r2SCAN+SOC run on AlCuBe2Te4 (space group #121), at 1.5 GPa finished: volume = 24.4 Å³/atom
PBEsol run on tetragonal scheelite VBiO4 finished: volume = 12.6 Å³/atom; vs measured: VBiO4 (Pbcn): volume 13.44 Å³/atom (diffraction)
r2SCAN-L run on InAgAuY (space group #216) finished: volume = 21.2 Å³/atom
r2SCAN+D3(BJ) run on SbNS2Cl6 (space group #71), at 1.5 GPa finished: volume = 23.6 Å³/atom; vs measured: SbNS2Cl6 (Immm) at ambient pressure: volume 26.22 Å³/atom (diffraction)
rVV10 run on HfSc2Al (space group #123) finished: volume = 21.3 Å³/atom
BEEF-vdW run on NaGaAs (space group C2/m), -3% biaxial strain in the (001) plane finished: volume = 23.6 Å³/atom
CHGNet 0.3.0 (machine-learned potential) run on C40 VSi2 (space group P6222), -2.4% uniaxial strain along [11-20] finished: volume = 12.6 Å³/atom; vs measured: unstrained VSi2 (P6422): volume 12.82 Å³/atom (diffraction)
HSE06 run on tetragonal TlInTe2 (space group I4/mcm) finished: volume = 34.0 Å³/atom; vs measured: volume 32.38 Å³/atom (diffraction)